First-principles data

compound; symmetry; case; theory; remark; result; experimental value
Cd₂STe; Pmn2₁, #31; external pressure of 2 GPa; Stillinger-Weber (force field); -; lowest zone-center optical phonon frequency (negative if imaginary) 58.89 1/cm; -
LiYS2; I41/amd; +1.6% biaxial strain in the (001) plane; HSE06; -; computed band gap 2.94 eV; -
ZnMgSr₂; P4/mmm, #123; +2.25% shear deformation between [100] and [001]; HSE06; -; computed band gap 0.00 eV; -
Ru3Rh2Pt; P3m1; -; PBEsol; -; mean atomic volume 13.7 Å3/atom; -
Cu3Au-type SnNi₃; -; -; r2SCAN; -; "a 3.688 Å; density ρ 9.757 g/cm^3; mean nearest-neighbor separation 2.608 Å; mean Ni–neighbor distance (12 nearest neighbors) 2.608 Å"; a = 3.735 Å (diffraction)
Sc2Ni8AlIn; Immm; -; PBEsol; -; "isotropic aggregate VP 5.889 km s⁻¹; S-wave velocity of the polycrystalline material 3.132 km s⁻¹; Debye temperature from elastic constants 437.4 K"; -
InAlP2; P-4m2; at 1.5 GPa; GFN1-xTB (tight binding); -; lowest zone-center optical phonon frequency (negative if imaginary) 50.33 1/cm; -
stannite CdAg₂GeSe₄; -; -; PBEsol; without LO-TO splitting; highest phonon wavenumber at q = 0 (without LO–TO splitting) 261 1/cm; -
wurtzite BP; P63mc; -; PBEsol; without LO-TO splitting; highest phonon wavenumber at q = 0 (without LO–TO splitting) 808 1/cm; BP (zinc blende, F-43m): highest zone-centre phonon = 794 cm⁻¹ (300 K, Raman scattering)
Ni2Zn2Ge; P-3m1; -; PBEsol; -; bulk elastic modulus 141 GPa; -
chalcopyrite copper aluminum disulfide; -; -; PBEsol; without LO-TO splitting; highest phonon wavenumber at q = 0 (without LO–TO splitting) 436 1/cm; highest zone-centre phonon = 446 cm⁻¹ (single crystal, 300 K, Raman scattering)
V2GaC; R3m; -; rev-vdW-DF2; -; formation energy from the elements -0.55 eV per atom; -
Ta2Co; I4/mcm; -3% biaxial strain in the (001) plane, other dimensions held; PET-OMAD-S (machine-learned potential); -; "strain-induced change in total energy 44.94 meV atom⁻¹; ⟨σ∥⟩ (tension positive) -17.38 GPa"; -
Zn₃Pt₃Zr₂Hf; Amm2, #38; -; HSE06; -; formation energy from the elements -0.93 eV per atom; -
K3Zn2F7; I4/mmm; -; r²SCAN50; -; computed smallest valence-to-conduction band gap at the same k-point 12.11 eV; -
Ga₄SiGe₃O₁₄; R-3m, #166; -; PBEsol; -; Debye temperature from elastic constants 451.4 K; -
CaScNi2As2; P-3m1; -; r2SCAN; -; ρ0λ along c 70.70 10⁻¹⁶ Ω m²; -
HfCoCuSi2; I-4m2; -; r2SCAN; -; mean atomic volume 13.5 Å3/atom; -
AlBP₂; P3m1, #156; external pressure of 1.5 GPa; LDA; -; mean atomic volume 15.3 Å3/atom; -
CaSrNI; P-3m1, #164; -1% equibiaxial strain in (0001); r2SCAN; without LO-TO splitting; highest phonon wavenumber at q = 0 (without LO–TO splitting) 454 1/cm; -
Ca₃SeSi₂C; Cmmm, #65; -; SevenNet-l3i5 (machine-learned potential); doubtful: the cell and its end members may not have kept one structure; energy of mixing ΔE_mix (reference states: Ca₃SeC₃ and Ca₃SeSi₃, both in space group Cmmm) -60.03 meV atom⁻¹; -
Ba2AuAs; Fm-3m; -; HSE06; -; computed band gap 0.94 eV; -
Al5AsSb4; R3m; +2.25% shear strain between [0001] and [11-20]; r2SCAN; -; lowest zone-center optical phonon frequency (negative if imaginary) 40.06 1/cm; -
CuAgWS4; I222; -; LDA; -; "hole effective mass (harmonic mean over directions) 0.988 m_0; energy of mixing ΔE_mix (reference states: Cu₂WS₄ and Ag₂WS₄, both in space group I-42m) -5.265 meV atom⁻¹; Hill shear modulus 22.64 GPa; modulus of elasticity (Hill average) 56.77 GPa; frequency of the highest optical mode at Γ in the computed cell 457.2 1/cm; VRH Poisson's ratio 0.254"; -